{"formula": "SnSiC2", "sg": "P63mc", "xc": "PBEsol", "bulk modulus K [GPa]": 170}
{"formula": "marcasite-type RuSb₂", "experiment": "volume = 21.05 Å³/atom (diffraction)", "xc": "SCAN", "volume [Å^3/atom]": 21.1}
{"formula": "molybdenum telluride (MoTe₂)", "case": "freestanding sheet, biaxially strained in plane by -1%", "xc": "PBE", "lowest zone-centre optic mode frequency (negative when imaginary) [cm-1]": 114.7}
{"formula": "CuAu-I ordered GaInAs₂", "case": "(001) plane strained biaxially by +1.5%", "xc": "revPBE", "elastic strain energy [meV per atom]": 2.828, "mean biaxial stress (tension positive) [GPa]": 1.146}
{"formula": "alpha-quartz SiO₂", "sg": "P3₂21", "case": "uniaxial [0001] strain of +2.25%", "xc": "BKS (force field)", "elastic strain energy [meV per atom]": 2.007, "σ_uniaxial (tensile > 0) [GPa]": 2.232}
{"formula": "orthorhombic tungsten molybdenum telluride (WMo₃Te₈)", "sg": "Pmm2", "xc": "rVV10", "ΔH_f [eV atom⁻¹]": -0.13}
{"formula": "hexagonal AlBNP", "sg": "P6̄m2", "case": "(0001) plane strained biaxially by +2%", "xc": "PBE+D3(BJ)", "cell parameter a [Å]": 3.220, "lattice parameter c [Å]": 6.501, "crystallographic density D_x [g/cm^3]": 2.354, "nearest-neighbor distance averaged over all atoms [Å]": 1.859, "shortest bond length from N to its first coordination sphere [Å]": 1.859, "longest N–neighbour distance in the first coordination sphere [Å]": 1.859}
{"formula": "orthorhombic barium zinc fluoride (BaZnF₄)", "sg": "Cmc2₁", "case": "uniaxial [100] strain of +1%", "xc": "HSE06@PBE", "calculated lowest direct band-gap energy E_dir [eV]": 7.119}
{"formula": "trigonal chromium tungsten nitride (CrWN₂)", "sg": "P3m1", "case": "P3m1-ordered, unlike-pair fraction 6%", "xc": "PBE", "remark": "doubtful", "energy per atom referenced to the P63/mmc atomic arrangement [meV per atom]": 56.88}
{"formula": "Au3CuSn4", "sg": "P2/m", "case": "-2.4% biaxial strain in the (010) plane, other dimensions held", "xc": "PET-MAD-S 1.6 (machine-learned potential)", "elastic strain energy [meV per atom]": 15.59, "mean biaxial stress (tension positive) [GPa]": -5.048}
{"formula": "hexagonal gallium arsenide (GaAs)", "sg": "P6₃/mmc", "experiment": "GaAs (cubic (Td)): band gap = 1.5 eV (single crystal, direct)", "xc": "HSE06", "calculated bandgap [eV]": 0.00}
{"formula": "beta-SnS", "sg": "Cmcm", "case": "+1.2% uniaxial strain along [001]", "experiment": "unstrained SnS (orthorhombic, Pnma): hole mass = 0.95 m_e (density-of-states)", "xc": "rev-vdW-DF2", "orientationally averaged effective hole mass (harmonic average) [m0]": 0.130, "elastic strain energy [meV per atom]": 0.653, "σ_uniaxial (tensile > 0) [GPa]": 0.767}
{"formula": "orthorhombic NiPdGeSi", "sg": "Pmc2₁", "case": "uniaxial [100] strain of -1.2%", "xc": "PBE", "electronic density of states near the Fermi level (within about 0.2 eV) [states/eV per atom]": 0.253}
{"formula": "Sr2HfZrO6", "sg": "Pmm2", "xc": "PBEsol", "electron band mass [m0]": 0.57}
{"formula": "spinel Ni₃S₄", "case": "+3% axial strain along [111] at fixed cross-section", "xc": "PBEsol", "electronic density of states near the Fermi level (within about 0.4 eV) [states/eV per atom]": 0.624, "elastic strain energy [meV per atom]": 7.883, "σ_uniaxial (tensile > 0) [GPa]": 5.590}
{"formula": "BiHgSe₂S", "case": "freestanding sheet", "xc": "PBEsol", "VBM depth below vacuum [eV]": 5.22}
{"formula": "HfW3O8", "sg": "P2/m", "xc": "PBEsol", "volume [Å^3/atom]": 11.4}
{"formula": "rock-salt ErSb", "sg": "Fm3̄m", "case": "(111) plane strained biaxially by -1%", "xc": "SevenNet-l3i5 (machine-learned potential)", "elastic strain energy [meV per atom]": 1.296, "mean biaxial stress (tension positive) [GPa]": -0.711}
{"formula": "Hf2ZrTiO8", "sg": "Pm", "case": "-1.5% biaxial strain in the (001) plane", "xc": "MACE-MPA-0 (machine-learned potential)", "volume [Å^3/atom]": 11.4}
{"formula": "wurtzite AlN", "case": "(101̄0) plane strained biaxially by +1%", "experiment": "unstrained AlN (wurtzite, P63mc): band gap = 6.2 eV (298 K)", "xc": "PBE", "calculated lowest direct band-gap energy E_dir [eV]": 3.969}
{"formula": "SnCs₂I₆ double perovskite", "xc": "PET-OMAD-S+D3(BJ) (machine-learned potential)", "lowest zone-centre optic mode frequency (negative when imaginary) [cm-1]": 14.72}
{"formula": "LiAgCO3", "sg": "P21", "case": "P21 order with 67% unlike pairs", "xc": "HSE06@PBE", "calculated bandgap [eV]": 3.41}
{"formula": "monoclinic Al₆PAs₃Sb₂", "sg": "Cm", "case": "at 4 GPa", "xc": "PBE", "cell parameter a [Å]": 17.63, "lattice parameter b [Å]": 4.066, "lattice parameter c [Å]": 8.153, "crystallographic density D_x [g/cm^3]": 3.860, "nearest-neighbor distance averaged over all atoms [Å]": 2.444, "shortest bond length from Sb to its first coordination sphere [Å]": 2.591}
{"formula": "Sn₂Ti₂S₇Se", "case": "freestanding sheet, +1.6% uniaxial strain along the shortest lattice vector", "xc": "PBEsol", "E_vac − E_F [eV]": 6.10}
{"formula": "orthorhombic Tl₂Ag₂AsCl", "sg": "Pmn2₁", "case": "uniaxial [001] strain of -1%", "xc": "PBE", "volume [Å^3/atom]": 29.1}
{"formula": "monoclinic Mg₄SSeTe₂", "sg": "Pm", "xc": "PET-OMAD-S (machine-learned potential)", "volume [Å^3/atom]": 28.4}
{"formula": "hexagonal zirconium molybdenum silicide (ZrMoSi)", "sg": "P6̄2m", "xc": "MACE-MPA-0 (machine-learned potential)", "Voigt–Reuss–Hill shear modulus [GPa]": 94.21, "E_Hill [GPa]": 244.0, "elastic constant C11 [GPa]": 330.8, "elastic constant C12 [GPa]": 151.6, "elastic constant C13 [GPa]": 134.7, "elastic constant C33 [GPa]": 288.9}
{"formula": "HgSnSTe", "sg": "P4/mmm", "xc": "PBEsol", "cell parameter a [Å]": 4.075, "lattice parameter c [Å]": 6.194, "crystallographic density D_x [g/cm^3]": 7.734, "nearest-neighbor distance averaged over all atoms [Å]": 2.881}
{"formula": "cubic PbCsF₃", "sg": "Pm3̄m", "case": "(001) plane strained biaxially by +0.75%", "experiment": "unstrained PbCsF3 (Pm-3m): volume = 21.77 Å³/atom (diffraction)", "xc": "MACE-MPA-0 (machine-learned potential)", "volume [Å^3/atom]": 23.9}
{"formula": "monoclinic indium gallium aluminum phosphide (InGa₃Al₂P₆)", "sg": "Pm", "case": "+1.5% axial strain along [010] at fixed cross-section", "xc": "PBE", "elastic strain energy [meV per atom]": 2.059, "σ_uniaxial (tensile > 0) [GPa]": 2.069}
{"formula": "PbMg2SeTe2", "sg": "Imm2", "case": "-1% uniaxial strain along [010]", "xc": "r2SCAN", "longest Te–neighbour distance in the first coordination sphere [Å]": 3.121, "⟨ε_⊥⟩ [%]": 0.385}
{"formula": "rhombohedral SnSi₇C₈", "sg": "R3m", "case": "(0001) plane strained biaxially by +1%", "xc": "PET-OMat-S+D3(BJ) (machine-learned potential)", "elastic strain energy [meV per atom]": 3.376, "mean biaxial stress (tension positive) [GPa]": 4.914}